Calculated properties

crystal	space group	functional	calculated bandgap energy [eV]	measured
RhGe (rhodium monogermanide)	P6_3mc, no. 186	DFT (PBEsol)	0.0	RhGe (P213): band gap = 0 eV (a metal, no gap)